rocksalt CsCl (space group #225) (+2% strain along the [110] axis, no transverse cell relaxation) was studied in DFT (PBEsol), where its static k value equals 6. As measured, unstrained CsCl (Pm-3m) has a static permittivity of 7.2.
InGaScAlO6 (space group #8) (uniaxially strained by +3% along [010]) was studied in DFT (PBEsol), where its theoretical minimum direct band gap equals 2.370 eV.
Within rSCAN, CsCl-type RhAl (under 15 GPa pressure) is found to have an atomic volume of 13 A^3/atom.
Within SevenNet-l3i5 (machine-learned potential), alpha-GaPO4 (under 16 GPa pressure) is found to have an atomic volume of 10 A^3/atom. Measurements on GaPO4 (P3121) at ambient pressure find a volume of 12.74 Å³/atom (293 K, diffraction).
TaRuNiCo (space group #47) was studied in r2SCAN meta-GGA, where its density of electronic states g(E) within roughly 0.2 eV on either side of the Fermi level equals 0.590 states/eV per atom, its mean magnitude of the group velocity on the Fermi surface equals 4.060 10⁵ m/s, its spin polarisation of the electronic states near the Fermi level equals -38.22 % and its largest single-site spin moment (m_max) equals 1.266 μ_B.
Within DFT-LDA, In (space group #166) (remark: doubtful) is found to have a mean magnitude of the group velocity on the Fermi surface of 11.11 10⁵ m/s.
Within DFT (PBE), H4NiO2Cl2 (space group #12) is found to have a volumetric mass density of 2.429 g cm⁻³, a mean nearest-neighbor separation of 1.380 angstrom, a length of lattice vector c of 3.541 angstrom, a ∠(a, c) of the conventional cell of 103.0 degrees and an average distance from the Ni site to its 2 nearest neighbors of 2.038 angstrom. Measurements on H4NiO2Cl2 (C2/m) find a density of 2.56 g/cm³ (293 K, flotation).
Pb2SeTe (space group #156) was studied in SevenNet-0 (machine-learned potential), where its minimum optical phonon frequency ω_min at the Γ point (imaginary modes negative) equals 25.34 1/cm.